* Mg2Rh2Hg [Cmcm]: LDA bulk modulus B0 132 GPa
* AuCs2Si [No. 121]: r2SCAN bulk modulus B0 9 GPa
* CuGe2N3 [Cmc21]: r2SCAN+rVV10 bulk modulus B0 180 GPa
* W2Pa [No. 227]: r2SCAN bulk modulus B0 190 GPa
* BiScTe3 [R3m]: r2SCAN bulk modulus B0 23 GPa
* zinc-blende magnesium selenide: r2SCAN+rVV10 bulk modulus B0 51 GPa; vs measured: MgSe (Fm-3m): bulk modulus = 62.8 GPa (powder, energy-dispersive X-ray diffraction under pressure)
* SnGe4Si3 [No. 186]: r2SCAN+rVV10 bulk modulus B0 77 GPa
* WZr15O9N16 [No. 146]: r2SCAN bulk modulus B0 205 GPa